First-principles data

BaSi7N10 (Pc), N vacancy, site 2a at 0.22 0.16 0.34
functional: r²SCAN with HSE06 band edges
remark: further charges may be stable
(0/-) level relative to the valence band maximum: 3.84 eV
(0/-) level's depth below the conduction band minimum: 1.43 eV
(-/2-) level relative to the valence band maximum: 4.85 eV
(-/2-) level's depth below the conduction band minimum: 0.42 eV
(2-/3-) level relative to the valence band maximum: 4.88 eV
(2-/3-) level's depth below the conduction band minimum: 0.39 eV

ZrS2 (P63mc), Sc on Zr's site, in the growth that favours it most
functional: r²SCAN+rVV10 with HSE06 band edges
remark: further charges may be stable
formation energy with the Fermi level at midgap: 0.58 eV

InCo2Np2(100) surface (P4/mbm), Np-terminated, with Co beneath
functional: r2SCAN meta-GGA
direction-averaged surface stress (tensile positive): 0.6 N/m

beta-tantalum oxynitride (P2_1/c), nitrogen-on-oxygen antisite (N_{O}), in the growth that favours it most
functional: r²SCAN with HSE06 band edges
remark: further charges may be stable
formation energy with the Fermi level at midgap: 1.42 eV

CuNdS2 (P2_1/c), magnesium substitutional on copper (Mg_{Cu}), in the growth that favours it most
functional: r²SCAN with HSE06 band edges
formation energy with the Fermi level at midgap: 1.05 eV

h-boron nitride, boron-on-nitrogen antisite (B_{N})
functional: HSE06 hybrid DFT
remark: B_N(+1) may not be converged
magnetic moment (q = +1): 1 μB

GaP2O6F(021) surface (C2/c), O-terminated, with PO2F beneath
functional: r2SCAN meta-GGA
occupied surface-state energy relative to the VBM: 2.07 eV
direction-averaged surface stress (tensile positive): 1.0 N/m

Si5O(PO4)6 (silicon oxide phosphate) (R-3), aluminum substitutional on silicon (Al_{Si}), site 6c at 0 0 0.43
functional: r²SCAN with HSE06 band edges
remark: further charges may be stable
(0/-) level relative to the valence band maximum: 1.72 eV
(0/-) level's depth below the conduction band minimum: 6.12 eV

ZrTe (zirconium monotelluride) (P-6m2)
functional: r2SCAN meta-GGA
E_f: -1.04 eV atom⁻¹

monoclinic hafnium oxide, magnesium-zirconium pair (Mg_{Hf}–Zr_{Hf})
functional: r2SCAN meta-GGA
remark: the host may rearrange around Mg_Hf–Zr_Hf(+1); a lower state of Mg_Hf–Zr_Hf(+1) may be missing
(+/0) level relative to the valence band maximum: 0.18 eV

CaRh0.25Sn0.75O3 (Pnma), disordered solid solution
functional: r2SCAN meta-GGA
cell volume per atom: 12.1 Å^3/atom

BiSiTe3 (P-31m), fluorine substitutional on tellurium (F_{Te}), in the growth that favours it most
functional: r²SCAN+rVV10 with HSE06 band edges
remark: further charges may be stable
energy of formation for net charge +1 with the electron chemical potential at the VBM: 0.75 eV
energy of formation for net charge -1 with the electron chemical potential at the VBM: 2.91 eV

SmTe2 (samarium ditelluride) (P4/nmm), (001) slab, Te-terminated, with Sm beneath
functional: r²SCAN+rVV10
surface formation energy: 0.57 J m-2

WCr2Ba3O9(10-12) surface (P6_3/mmc), terminated by Ba (out of BaO2), with half a layer of Ba, 2 O (out of BaO2), Cr, 2 O, O, Ba, Cr2W2O8, Ba, O, 2 O, Cr and BaO2 beneath
functional: r²SCAN+U
surface formation energy: 1.27 J m-2

ZrO2 (P42/nmc), interstitial Ni
functional: r²SCAN with HSE06 band edges
remark: further charges may be stable
ZPL position for hole capture by a center of charge +1: 3.47 eV
Franck–Condon shift for hole capture at charge +1: 1.31 eV
mean energy of the phonons coupled to hole capture by a centre of charge +1: 51 meV
Huang–Rhys factor (lower bound) for hole capture in the +1 charge state: 26.0
classical barrier height E_b for nonradiative h⁺ capture at q = +1: 0.88 eV
emission maximum assuming radiative hole capture by a center of charge +1: 2.15 eV

K2PdCl4 (P4/mmm), (111) surface, ending in Cl over K2PdCl2
functional: r²SCAN+rVV10
direction-averaged surface stress (tensile positive): 0.1 N/m

La2CP(010) surface (P1), terminated by 2 La, with CP beneath
functional: r2SCAN meta-GGA
workfunction: 2.32 eV

Nb3Sc11O24 (P1), nitrogen substitutional on oxygen (N_{O}), site 1a at 0.59 0.66 0.62
functional: r²SCAN with HSE06 band edges
number of unpaired electrons in the +3 charge state: 0.00
number of unpaired electrons in the +2 charge state: 1
number of unpaired electrons in the +1 charge state: 0.00
number of unpaired electrons in the -1 charge state: 0.00

beta-calcium tetraborate, interstitial hydrogen atom (H_{i}), in the growth that favours it most
functional: r²SCAN with HSE06 band edges
formation energy with the Fermi level at midgap: 2.09 eV

hcp magnesium(0001) surface (P6_3/mmc), Mg-terminated, with Mg beneath
functional: r2SCAN meta-GGA
workfunction: 3.81 eV
measured: work function = 3.84 eV (hcp, (0001) face)

HgBeS2 (Pna21), Cl on S's site, site 4a at 0.11 0.16 0.6, in the growth that favours it most
functional: r²SCAN with HSE06 band edges
remark: further charges may be stable
energy of formation for net charge +1 with the electron chemical potential at the VBM: -0.83 eV
energy of formation for net charge -1 with the electron chemical potential at the VBM: 3.89 eV
energy of formation for net charge -2 with the electron chemical potential at the VBM: 6.96 eV
energy of formation for net charge -3 with the electron chemical potential at the VBM: 9.96 eV

Bi2BaB4O10 (P2_1/c), lead substitutional on bismuth (Pb_{Bi}), site 4e at 0.27 0.65 0.63
functional: r²SCAN with HSE06 band edges
(0/-) level relative to the valence band maximum: 1.50 eV
(0/-) level's depth below the conduction band minimum: 3.20 eV

V2S3 (vanadium(III) sulfide) (P-1), (010) slab, terminated by half a layer of VS2, with half a layer of VS2 and V2S2 beneath
functional: r2SCAN meta-GGA
local moment on the vanadium atoms nearest the surface: 0.04 μB

Rb3Nb2Br9 (P63/mmc), (0001) surface, ending in Rb over 3 Br
functional: r²SCAN+rVV10
surface formation energy: 0.19 J m-2

La4Sn2O (I4/mmm), (001) surface, ending in La over Sn
functional: r2SCAN meta-GGA
workfunction: 2.61 eV

Mg2Si2As3P(110) surface (C2), terminated by half a layer of As, with Mg beneath, from the bulk band edges
functional: HSE06 hybrid DFT
CBM depth below vacuum: 3.34 eV

AlMnFe2 (I4mm), iron interstitial migration, path: the easiest
functional: r²SCAN on a learned potential's paths
E_mig: 0.63 eV

SnAu2Gd2(100) surface (P4/mbm), Sn-terminated, with Au beneath
functional: r2SCAN meta-GGA
workfunction: 4.48 eV

Ba0.743Pb0.257Se (Fm-3m), disordered solid solution
functional: r²SCAN+rVV10
avg. NN spacing (Pb–Se): 3.18 Å
avg. NN spacing (Ba–Se): 3.27 Å

YTaO4 (P21/c), (001) surface, ending in O over O and YTa, from the bulk band edges
functional: HSE06 hybrid DFT
CBM depth below vacuum: 3.04 eV

trigonal selenium, substitutional chlorine (Cl_{Se})
functional: r²SCAN+rVV10 with HSE06 band edges
(+/0) level relative to the valence band maximum: 0.47 eV
(+/0) level's depth below the conduction band minimum: 1.10 eV
(0/-) level relative to the valence band maximum: 0.85 eV
(0/-) level's depth below the conduction band minimum: 0.72 eV

NiMgLa2O6 (R-3), calcium substitutional on lanthanum (Ca_{La})
functional: HSE06 hybrid DFT
(+/-) level relative to the valence band maximum: 0.48 eV
(+/-) level's depth below the conduction band minimum: 2.20 eV